DFT results

hexagonal Al2SeS [P63mc], atomically thin sheet, 2 ML; PBE+D3(BJ); electron effective mass m*: 0.51 m_0
InGaSe2, Pb substituting for In in a sheet, 1 in 9; r2SCAN+rVV10 (remark: doubtful); total spin moment m_s of the cell: 1 μB
Zn2SSe [P3m1], (11-20) surface, 7.7 Å film; LDA; average nearest-neighbor distance: 2.283 Å; slab thickness between the outermost nuclei: 6.366 Å; minimum interatomic distance: 2.211 Å
monoclinic WMoTe4 [Cm], atomically thin sheet, 2 ML; PBE0@PBE; calculated smallest direct gap: 2.194 eV
zincblende boron arsenide (1 1 0), 13.5 Å thick film; PBEsol; electron affinity (EA): 4.87 eV
monoclinic yttrium oxide (1 0 0) [C2/m], 18.2 Å thick film; PBE; electron affinity (EA): 1.18 eV; vs measured: Y2O3 (Ia-3): electron affinity 1.84 eV
monoclinic GeSi2N4 [Pm], V_N[0] defect (site 6 of 8), vs. pure elements, 28 atoms/cell; PBEsol (remark: doubtful); defect formation energy: 5.65 eV
trigonal HfSSe [P3m1], atomically thin sheet, 1L; PBE (remark: doubtful: it includes the strain energy of another functional's geometry); heat of formation: -1.49 eV per atom
α-silicon nitride [P31c], O_i[0] defect, calculated in a cell of 28 atoms; HSE06@PBE; calculated largest eigenvalue gap in the neighborhood of the Fermi level: 5.559 eV; calculated energy gap between occupied and unoccupied states: 5.559 eV; vs measured: undoped Si3N4 (P31c): optical gap 5.6 eV (powder, diffuse reflectance edge)
rock-salt HfN [Fm-3m], (001) surface, 6.8 Å film; PBE; electron work function: 2.34 eV; vs measured: HfN (Fm-3m): work function 3.7 eV
orthorhombic zinc metasilicate [Imm2], V_Zn[0] defect, calculated in a cell of 30 atoms; PBEsol; total spin moment m_s of the cell: 1.946 μB; largest atomic spin magnetic moment: 0.185 μB
SrLa [P-6m2]; PBEsol; cell volume per atom: 41.4 Å^3/atom
trigonal potassium hexafluorotitanate [P-3m1]; SevenNet-0 (machine-learned potential); cell volume per atom: 15.6 Å^3/atom; vs measured: volume 14.63 Å³/atom (diffraction)
cubic Y3ErNi4Sb4 [P-43m]; PBEsol; calculated energy gap: 0.00 eV
HfTa2Nb2C5 [Imm2]; r2SCAN (remark: doubtful: the k-mesh, or the interpolation on it, may be too coarse); DOS within ~0.2 eV of E_F: 0.267 states/eV per atom
hexagonal zinc sulfide (10-10), 13.1 Å thick film; GLLB-SC; calculated energy gap: 3.92 eV; vs measured: bulk ZnS (2H, P63mc): band gap 3.91 eV (2 K, gap at Gamma)
monoclinic In4AlGaPAs5 [Cm]; PBEsol; cell volume per atom: 25.8 Å^3/atom
TiMoS4 [P-6m2], Cr substituting for Mo, 1 in 4; rev-vdW-DF2 (remark: doubtful); a-axis lattice constant: 3.225 Å; lattice parameter c: 12.09 Å; average distance from the impurity site to the 6 nearest atoms: 2.346 Å; relative change in volume per atom: -1.172 %
hexagonal Re2C [P63/mmc], Ag_Re defect, 25% Ag substitution; PBEsol; DOS within ~0.4 eV of E_F: 0.515 states/eV per atom
orthorhombic PtPdSi2 (1 0 0) [Pmn21], 7.1 Å thick film; revPBE; electron work function: 4.70 eV
orthorhombic cobalt ditelluride (0 1 0) [Pnnm], 6.3 Å thick film; PBEsol (remark: doubtful: it includes the strain energy of another functional's geometry); surface energy per unit area: 0.67 J m-2
trigonal TaNbC2 (10-10) [P-3m1], 13.5 Å thick film; PBE; calculated energy gap: 0.00 eV
face-centered cubic gold, Mn_Au defect, 1 out of 27; PBE; electron spin polarization in an energy window around E_F: -3.02 %; total spin moment m_s of the cell: 4.801 μB; largest atomic spin magnetic moment: 4.250 μB
AuSn2 [Fm-3m], (111) surface, 11.6 Å film; PBEsol; DOS within ~0.2 eV of E_F: 0.419 states/eV per atom
monoclinic SnGe4 [C2/m], Sn_Ge[0] defect (site 2 of 4), supercell of 30 atoms, under germanium-rich conditions; WC (remark: doubtful: it includes the strain energy of another functional's geometry); defect formation energy: 0.05 eV
tetragonal LaAgSb2 (1 0 0) [P4/nmm], 6.6 Å thick film; r2SCAN; electron work function: 4.16 eV
orthorhombic AgTaS3 [Cmcm], P_S defect (4-fold site), 5.56% P substitution; r2SCAN (remark: doubtful); DOS within ~0.4 eV of E_F: 0.126 states/eV per atom
Cu2InGaO4 [P-3m1], (10-10) surface, 8.2 Å film; PBEsol; electron affinity (EA): 4.67 eV
trigonal WSSe [P-3m1], atomically thin sheet, 3 ML; LDA (remark: doubtful); ionization energy: 5.41 eV
InSe [R3m], sheet, 2 layers; PBE+D3(BJ); electron affinity (EA): 4.56 eV; vs measured: InSe (layered, R3m): electron affinity 4.45 eV (few layers)
orthorhombic MgCd2ZnSe4 [Amm2], Na_Mg defect, 1 out of 4; PBE+D3(BJ); calculated largest eigenvalue gap in the neighborhood of the Fermi level: 0.957 eV; calculated energy gap between occupied and unoccupied states: 0.000 eV
orthorhombic VCoSi (1 0 0) [Pnma], 6.0 Å thick film; PBE (remark: doubtful); DOS within ~0.2 eV of E_F: 0.851 states/eV per atom